First-principles data

Compound; Space group; System; Functional; Remark; Result; experiment
NaZnHF2; Pmmm; -; SevenNet-0 (machine-learned potential); -; lowest ω_opt(Γ) (< 0 if imaginary) -99.12 cm-1; -
Co₂PtNi₂; R3m; -; PBEsol; -; ΔH_f 0.05 eV/atom; -
HfTiMo₂CN₃; P3m1; +1.2% uniaxial deformation along [1-100]; PBE; -; average strain perpendicular to the loading direction -0.348 %; -
cubic tin monotelluride; -; -; PET-OMAD-S (machine-learned potential); -; volume 31.0 Å³/atom; volume 31.11 Å³/atom (diffraction)
Y2GaVO7; Cm; -0.75% uniaxial strain along [010]; SevenNet-l3i5 (machine-learned potential); -; "total energy per atom referenced to zero strain 0.173 meV/atom; uniaxial stress (+ tensile, − compressive) -0.500 GPa"; -
Na₃Li₂F₅; R-3m; +4.5% uniaxial deformation along [0001]; PET-MAD-S 1.6 (machine-learned potential); -; "total energy per atom referenced to zero strain 6.357 meV/atom; uniaxial stress (+ tensile, − compressive) 4.414 GPa"; -
Pb2TiHfO6; Amm2; -; MACE-MPA-0 (machine-learned potential); without LO-TO splitting; ω_max(Γ) 761 cm-1; -
TaMoCN; R3m; -; PBEsol; -; "crystal density 11.81 g/cm³; average distance from each atom to its closest neighbor 2.127 Å; lattice parameter a 3.105 Å; cell parameter along the c axis 15.29 Å; ⟨d⟩ from the Mo site to its 6 NNs 2.234 Å"; -